Computed values

HSEsol run on Sc3YIn2Ga3N9 in P31m finished: theoretical smallest direct gap = 3.192 eV
PBE run on ordered Ge0.3Si0.7 in Imm2, ε_biax = +1.5% in the (001) plane finished: theoretical smallest direct gap = 0.747 eV
WC run on tetragonal BaTiO3 in P4mm, +0.5% biaxial strain in the (100) plane finished: theoretical smallest direct gap = 2.176 eV [experiment: unstrained BaTiO3 (P4mm): smallest direct gap 3.05 eV (298 K, optical absorption)]
HSE06 run on Sr3BPO3 in P63/mmc, on the lattice of Ba3BPO3 finished: theoretical smallest direct gap = 2.478 eV
HSEsol run on LaScO3 in P2/m finished: theoretical smallest direct gap = 4.556 eV [experiment: LaScO3 (Pnma): band gap 6.0 eV (onset of optical conductivity)]
HSE06@PBE run on cubic lithium bismuthide finished: theoretical smallest direct gap = 1.575 eV
HSE06 run on ordered Sc0.25In0.75N in Pm-3m, ε_biax = -1.5% in the (001) plane finished: theoretical smallest direct gap = 2.055 eV
rSCAN run on ordered W0.5Mo0.5O3 in Fm-3m, ε_biax = +2.4% in the (001) plane finished: theoretical smallest direct gap = 0.298 eV
HSE06@PBE run on Cs2CdSnBr5Cl in Amm2, at 6 GPa finished: theoretical smallest direct gap = 1.764 eV
GW (G₀W₀@PBEsol) run on wurtzite gallium nitride in P63mc, ε_biax = +2.4% in the (10-10) plane finished: theoretical smallest direct gap = 2.357 eV [experiment: unstrained GaN (P63mc): band gap 3.39 eV (300 K)]
rev-vdW-DF2 run on monoclinic selenium in P21/c, ε_biax = -1.5% in the (001) plane finished: theoretical smallest direct gap = 0.944 eV [experiment: unstrained Se (β, P21/c): band gap 1.74 eV]
HSE06@PBE run on ordered In0.5Al0.5N in I-42d, ε_biax = +1.2% in the (001) plane finished: theoretical smallest direct gap = 2.393 eV [experiment: In0.5Al0.5N (alloy, wurtzite, P63mc): optical gap 2.56 eV (film, sputtered on sapphire, degenerate n-type 10^20-10^21 cm-3, Burstein-Moss shifted)]
HSE06@PBE run on ordered Hf0.25Zr0.75Se2 in P-43m finished: theoretical smallest direct gap = 1.551 eV
PBE run on Cs2RbLaCl6 in Fm-3m finished: theoretical smallest direct gap = 4.593 eV
PBE run on ordered Hf0.25Zr0.75O2 in Pmm2, ε_biax = -3% in the (001) plane finished: theoretical smallest direct gap = 4.483 eV
PBE0@PBE run on ordered Cd0.5Zn0.5S in Cm, under +3.6% shear between [100] and [010] finished: theoretical smallest direct gap = 3.244 eV
HSE06@PBE run on h-boron nitride in P63/mmc, ε_biax = +2% in the (0001) plane finished: theoretical smallest direct gap = 4.646 eV [experiment: BN (hexagonal (layered), P63/mmc): smallest direct gap 6.42 eV (film, 300 K, photocurrent excitation spectroscopy)]
HSE06@PBE run on SnHfO2S in P4/mmm, at 2 GPa finished: theoretical smallest direct gap = 1.208 eV
PBEsol run on Sr3ReH7 in P63/mmc, under uniaxial strain of -3% in the [0001] direction finished: theoretical smallest direct gap = 0.859 eV
HSE06@PBE run on InGa2AlAs4 in Pm, under uniaxial strain of +1.6% in the [010] direction finished: theoretical smallest direct gap = 1.204 eV
r2SCAN run on Ca2ZnO3 in Immm finished: theoretical smallest direct gap = 3.384 eV
HSE06 run on tellurium dibromide in P42/mnm, at 4 GPa finished: theoretical smallest direct gap = 1.382 eV
PBE run on GaScIn2N4 in Cm finished: theoretical smallest direct gap = 1.314 eV
vdW-DF-cx run on SnSi2O6 in C2 finished: theoretical smallest direct gap = 3.260 eV
GW (G₀W₀@PBE) run on 2H-copper gallium oxide in P63/mmc finished: theoretical smallest direct gap = 2.676 eV [experiment: CuGaO2 (Pna21): band gap 1.47 eV (powder, diffuse reflectance absorption edge)]
r2SCAN run on YGaAlN3 in Imm2, ε_biax = +2.4% in the (001) plane finished: theoretical smallest direct gap = 1.901 eV
B3LYP run on SnSe2O6 in Pa-3 finished: theoretical smallest direct gap = 4.623 eV
HSE06@PBE run on zinc-blende ZnS in F-43m, +1.5% biaxial strain parallel to (110), zero out-of-plane strain finished: theoretical smallest direct gap = 3.184 eV [experiment: unstrained ZnS (zincblende, F-43m): band gap 3.8 eV (direct)]
SCAN run on cotunnite hafnium oxide in Pnma, ε_biax = -2% in the (010) plane finished: theoretical smallest direct gap = 4.230 eV [experiment: unstrained HfO2 (monoclinic, P21/c): smallest direct gap 5.61 eV (powder, 300 K, diffuse reflectance)]
PBE run on AsNbO4 in Pna21, under uniaxial strain of +0.8% in the [001] direction finished: theoretical smallest direct gap = 2.921 eV
PBE+D3(BJ) run on MoWS4 in C2/m, +1% biaxial strain in the (100) plane, other dimensions held finished: theoretical smallest direct gap = 1.587 eV [experiment: unstrained Mo0.5W0.5S2 (alloy, 2H, P63/mmc): smallest direct gap 1.94 eV (80 K, reflectance spectroscopy)]
HSE06@PBE run on Rb4P3Br3 in Cm, on the lattice of K4P3Br3 finished: theoretical smallest direct gap = 2.631 eV